A (0001)-oriented surface of MnCo2 [P-3m1] (17.6 Å film) was studied in MEAM (force field), where its surface formation energy equals 1.79 J/m².
Within DFT-r2SCAN, PtAu [P4/mmm] is found to have a calculated E_gap of 0.00 eV. Measurements on Au0.5Pt0.5 (alloy) find a band gap of 0 eV (metallic, no gap).
NiAg [P4/mmm] was studied in PET-OMat-S (machine-learned potential), where its volume equals 14.1 Å^3/atom.
N substituting for S (next to 1 S) in FeMg3S8 [R-3] (6.25% N) was studied in DFT-PBEsol, where its a equals 8.124 Å, its c lattice constant equals 10.25 Å, its average distance from the dopant site to its nearest neighbor equals 1.729 Å and its ΔV_atom/V_atom equals -3.510 %.
VAl [P4/mmm] was studied in PET-MAD-S 1.6 (machine-learned potential), where its volume equals 14.1 Å^3/atom.
Within DFT-PBE, In3AsSb2 [P3m1] (remark: doubtful) is found to have a DOS near EF (about ±0.2 eV) of 0.030 states/eV per atom.
Within DFT-PBEsol, VS2 [P-3m1] is found to have a calculated E_gap of 0.00 eV.
A neutral niobium vacancy defect in TaNb2Ru9 [P4/mmm] (24-atom cell) was studied in revPBE, where its DOS near EF (about ±0.4 eV) equals 1.232 states/eV per atom.
Within DFT-PBEsol, MoW2O9 [Cmmm] (remark: doubtful: the cell and its end members may not have kept one structure) is found to have an E_mix (ref. WO3 and MoO3, both P6/mmm) of 1.030 meV/atom.
Within DFT (LDA), a neutral boron vacancy defect in GaBP2 [P3m1] (36-atom cell, from the pure elements) (remark: doubtful: it includes the strain energy of another functional's geometry) is found to have an energy of formation of 0.58 eV.
PbNCSCl [P2_1/m] was studied in DFT (LDA), where its electron effective mass m* equals 0.88 m₀.
A neutral Sr vacancy (17-fold site) in Sr3Zn4Sb4 [C2/m] (33-atom cell, from the pure elements) was studied in DFT-PBE (remark: doubtful: it includes the strain energy of another functional's geometry), where its energy of formation equals 1.30 eV.
Within DFT-r2SCAN, a (11-20)-oriented surface of BaPtZnGa [R3m] (8.8 Å film) is found to have a workfunction of 2.92 eV.
Within DFT-r2SCAN, a (010)-oriented surface of Ta2AsP [Imm2] (8.4 Å film) is found to have a workfunction of 4.79 eV.
A nanosheet of PtS2 [P-3m1] (3 layers) was studied in DFT-PBEsol, where its electron affinity equals 4.92 eV.
Within rVV10, a neutral titanium interstitial in TiSnSe4 [P3m1] (24-atom cell) (remark: doubtful: the moment doesn't fit the electron count, so bands are partly filled on this k-mesh) is found to have a total spin magnetic moment of the cell of 1.333 Bohr magnetons and a maximum local spin moment of 0.314 Bohr magnetons.
Tellurium replacing bismuth in cubic Na3Bi (1 in 8) was studied in DFT-PBEsol, where its calculated energy of the lowest unoccupied state relative to the highest occupied state equals 0.000 eV.
Within DFT-PBE, β-HgS [F-43m] (remark: doubtful: it includes the strain energy of another functional's geometry) is found to have a formation energy of -0.17 eV per atom. Experimentally, it has a formation enthalpy of -12.9 kcal/mol (metacinnabar).
Within DFT-HSE06, the (110) surface of ZnTe [F-43m] (8.6 Å film) is found to have an IP of 5.69 eV. In experiments on the (110) surface of ZnTe (F-43m), the ionisation energy is 5.76 eV ((110) face).
ScAl5N6 [P31m] was studied in DFT (LDA) (remark: doubtful: the cell and its end members may not have kept one structure), where its E_mix (ref. AlN and ScN, both P63mc) equals 61.81 meV/atom.
A neutral selenium-on-sulfur antisite in HfSSe [P3m1] (27-atom cell, from the pure elements) was studied in PBE+D3(BJ), where its energy of formation equals 0.58 eV.
Within DFT-PBEsol, indium replacing magnesium in MgCoGeO4 [Imma] (1 in 4) is found to have an a of 5.899 Å, a unit-cell edge length b of 5.995 Å, a c lattice constant of 8.422 Å, an average distance from the dopant site to its 6 nearest neighbors of 2.143 Å and a ΔV_atom/V_atom of 3.511 %.
Within DFT-PBEsol, a neutral oxygen vacancy defect (site 1 of 2) in LaSi2TaO8 [I-4m2] (36-atom cell) is found to have a max. displacement of host atoms of 0.177 Å.
Within DFT-PBE, a neutral scandium vacancy defect (site 3 of 3) in Y2Sc3InN6 [Pm] (36-atom cell) (remark: doubtful: the moment doesn't fit the electron count, so bands are partly filled on this k-mesh) is found to have a total spin magnetic moment of the cell of 1.5 Bohr magnetons and a maximum local spin moment of 0.170 Bohr magnetons.
KNaPb7 [P3m1] was studied in DFT-PBE, where its bulk modulus B0 equals 23 GPa.
The (11-20) surface of InAlO3 [R3c] (10.4 Å film) was studied in RPBE, where its IP equals 6.45 eV.
Within DFT-r2SCAN, a (11-20)-oriented surface of KSrCO3F [P-6m2] (10.5 Å film) is found to have a surface formation energy of 0.51 J/m².
Within DFT-PBE, Ba4Zr2SnPbO12 [I4/mmm] is found to have a ρ_calc of 6.763 g/cm^3, a mean nearest-neighbour distance of 2.280 Å, an a of 6.024 Å, a c lattice constant of 16.91 Å, an average distance from Pb to its 6 nearest neighbors of 2.176 Å and an average distance from Sn to its 6 nearest neighbors of 2.086 Å.
Zr3Si2 [P4/mbm] was studied in DFT-PBE, where its formation energy equals -0.90 eV per atom. When it is measured, the formation enthalpy is -92 kcal/mol (tetragonal).
HfSiC2 [Cm] was studied in TPSS, where its calculated largest energy gap near the Fermi level equals 0.778 eV and its calculated energy of the lowest unoccupied state relative to the highest occupied state equals 0.778 eV.
Within r²SCAN+D3(BJ), a neutral tellurium-on-selenium antisite in Cd3Zn3TeS2Se3 [P31m] (36-atom cell, from the pure elements) (remark: doubtful: it includes the strain energy of another functional's geometry) is found to have an energy of formation of 0.31 eV.
A (11-20)-oriented surface of MnNiSeTe [P3m1] (3.9 Å film) was studied in DFT-r2SCAN (remark: doubtful), where its magnetization M equals 0.75 Bohr magnetons per atom.